* K4TeO5 (space group I4), (112) surface: r2SCAN (remark: may be polar) surface energy σ 0.51 J/m2
* scandium silicide Sc5Si3 (space group P63/mcm), (11-22) surface: PBEsol work function φ 3.53 eV
* Zn3TeS2 (space group Cc), Mg_{i}: the study of a defect (r2SCAN, against HSE06's band edges) ΔH_f of the defect at E_F = E_VBM + E_g/2 in its most favorable growth limit 2.26 eV, energy to form the interstitial from its elemental reservoir at a mid-gap Fermi level 0.87 eV
* bismuth zirconium oxide BiZrO4 (space group P-1): G0W0 with spin-orbit coupling theoretical energy gap 2.34 eV
* Zr4BN2 (space group Cmmm), (110) surface: r2SCAN surface energy σ 2.26 J/m2
* magnesium nickel molybdenum oxide Mg7NiMo16O32 (space group C2): r2SCAN+U shear modulus of elasticity 35 GPa, Young's modulus E 98 GPa
* calcium titanium tin oxide CaTi2SnO6 (space group Amm2), V_{Ti}^{×}: r2SCAN vacancy-induced change in total magnetic moment 0.00 Bohr magnetons
* silver gold oxide AgAuO2 (space group P21/c), (111) surface: r2SCAN surface energy σ 0.96 J/m2
* intermetallic Mg2Zr2Ag (space group I4/mmm): r2SCAN shear modulus of elasticity 36 GPa, Young's modulus E 93 GPa
* B20 OsSi: r2SCAN mass per unit volume 13.46 g/cc, E_compound − E_competing phases -2 meV/atom, E_coh per atom 6.77 eV per atom; vs experimental value: density = 13.71 g/cm³ (FeSi type)
* zinc platinum oxide ZnPtO3 (space group R-3): a hybrid's calculation of manganese's light (HSE06 ΔSCF on r2SCAN+U's structure, scaled to measurement) (remark: relaxed in a mixed state, so perhaps too high) Mn²⁺ emission energy 1.521 eV
* thallium tungsten oxide Tl3WO7 (space group Cmcm): r2SCAN formation enthalpy -1.33 eV per atom
* Y3SiN2 (space group P63/mmc), (21-30) surface: r2SCAN work function φ 2.46 eV
* A-site-ordered perovskite Mn4Cu3CaO12: r2SCAN mass per unit volume 5.76 g/cc, E_compound − E_competing phases -5 meV/atom, E_coh per atom 4.85 eV per atom
* AuGa3N20O56 (space group C2): r2SCAN+rVV10 magnetic moment per atom 0.00 μB per atom
* CuZn2AlSe4 (space group I-4), elements: metals: r2SCAN+rVV10 formation energy of the most stable exchange antisite pair 0.24 eV
* B20 BeAu, (111) surface: r2SCAN surface energy σ 1.24 J/m2
* m-GaTe, Ga_{i}: the study of a defect (r2SCAN+rVV10, against HSE06's band edges) ΔH_f of the defect at E_F = E_VBM + E_g/2 in its most favorable growth limit 1.48 eV, energy to form the interstitial from its elemental reservoir at a mid-gap Fermi level 1.48 eV
* scandium germanide Sc2Ge (space group Pnma): r2SCAN+rVV10 formation enthalpy -0.76 eV per atom
* yttrium silicide YSi3 (space group I4/mmm), He_{i}: r2SCAN E_b of one added He atom -2.29 eV, relaxation volume of one He interstitial 11.3 Å^3, ΔM_tot of the cell on adding one He atom 0.00 Bohr magnetons
* scandium titanium nitride ScTi4N6 (space group C2/m), (10-1) surface: r2SCAN work function φ 3.27 eV
* strontium aluminum oxide SrAl2O4 (space group Cmcm): r2SCAN magnetic moment per atom 0.00 μB per atom
* MgPo (space group F-43m): r2SCAN+rVV10 theoretical minimum direct energy gap 1.74 eV
* Y4O4S3 (space group Amm2): r2SCAN shear modulus of elasticity 50 GPa, Young's modulus E 128 GPa